Computed values

PBEsol gives Ge$_5$Si [I$\bar{4}$m2] (+0.8% biaxial strain in the (001) plane) a strain energy per atom of 1.171 meV/atom and an average in-plane stress (tensile positive) of 1.044 GPa.

WC gives Co$_2$NiAl intermetallic [P4/mmm] a calculated band-gap energy of 0.0 eV.

PBEsol predicts that Ge$_5$SnS$_5$Te [P3m1] (remark: without LO-TO splitting) has a highest Γ-point phonon frequency of 327 cm-1.

PBEsol predicts that Ca4AsSeSCl [I-4m2] (+1% uniaxial strain along [100]) has a calculated minimum direct energy gap of 1.270 eV.

PET-OMat-S (machine-learned potential) predicts that Cu3Sn4 [C2/m] (remark: without LO-TO splitting) has a highest Γ-point phonon frequency of 170 cm-1.

PBEsol gives AgTaCl$_6$ (silver tantalum chloride) [R$\bar{3}$] (+1.5% biaxial strain in the (0001) plane) a lowest zone-center optical phonon frequency (negative if imaginary) of 43.59 cm-1.

PBEsol gives Sr2CdSb2 [Cmc21] (-1% uniaxial strain along [001]) an average volume per atom of 32 A^3/atom.

r²SCAN50 predicts that In$_6$NP$_4$As [P3m1] (at 0.5 GPa) has a calculated minimum direct energy gap of 1.972 eV.

optPBE-vdW gives GaAl$_3$P$_3$Sb [R3m] a heat of formation of -0.5 eV per atom.

HSE06 gives Pb$_2$SSe [I4$_1$/amd] a heat of formation of -0.6 eV per atom.

r²SCAN+rVV10 gives ZrNi4Au [F-43m] an average volume per atom of 13 A^3/atom.

HISS gives FeIr$_7$ intermetallic [Fm$\bar{3}$m] (at 20 GPa) (remark: not the ground state; doubtful) a mean density of states in a window of roughly ±0.2 eV centred on E$_F$ of 0.542 states/eV per atom.

r²SCAN gives Cu3AsTe4 [I-42m] (-2% uniaxial strain along [100]) an average volume per atom of 26 A^3/atom.

r²SCAN predicts that LaPd$_2$Au intermetallic [R$\bar{3}$m] has an average volume per atom of 21 A^3/atom.

LDA gives Co$_2$Si (dicobalt silicide) [Fm$\bar{3}$m] (+2% biaxial strain in the (001) plane) (remark: without LO-TO splitting) a highest Γ-point phonon frequency of 435 cm-1.

rVV10 gives TaCr2S6 [C2/m] a heat of formation of -0.9 eV per atom.

MACE-MPA-0+D3(BJ) (machine-learned potential) gives LaK2RbBr6 [#146] (remark: without LO-TO splitting) a highest Γ-point phonon frequency of 154 cm-1.

r²SCAN+SOC predicts that V$_2$CuC (vanadium copper carbide) [R3m] has a mean density of states in a window of roughly ±0.2 eV centred on E$_F$ of 0.895 states/eV per atom and an average band velocity magnitude at E$_F$ of 2.397 10⁵ m/s.

HSE06 gives SrAgI$_2$Br [C2] a calculated minimum direct energy gap of 3.828 eV, a harmonic average of the effective mass of holes over crystal directions of 1.635 m0, an isotropic shear modulus μ (Hill approximation) of 7.39 GPa, a Young's modulus (Voigt–Reuss–Hill average) of 19.73 GPa, a Poisson's ratio ν$_H$ in the Hill approximation of 0.334 and a polycrystalline P-wave velocity of 2.503 km/s.

PBEsol gives SrBiSe$_3$ (strontium bismuth selenide) [C2/m] a lowest zone-center optical phonon frequency (negative if imaginary) of 43.09 cm-1, a ⟨ε$_∞$⟩ of 12.24 and a long-wavelength refractive index n$_∞$ averaged over polarisation directions of 3.499.

PBEsol+SOC predicts that delta-AuSn [P6$_3$/mmc] (+3% uniaxial strain along [1-100]) has an average volume per atom of 22 A^3/atom. Experimentally, unstrained AuSn (P63/mmc) has a volume of 22.35 Å³/atom (diffraction).

PBEsol gives GaAl2PAs2 [P3m1] (at 2 GPa) a calculated band-gap energy of 1.1 eV.

rVV10 gives InSbSe$_3$ [Cmc2$_1$] (remark: doubtful: the gap is so narrow that the bands may be inverted) a harmonic average of the effective mass of holes over crystal directions of 0.490 m0.

PBEsol gives cubic Laves phase TiCo$_2$ (+1.8% shear strain between [001] and [110]) a calculated band-gap energy of 0.0 eV.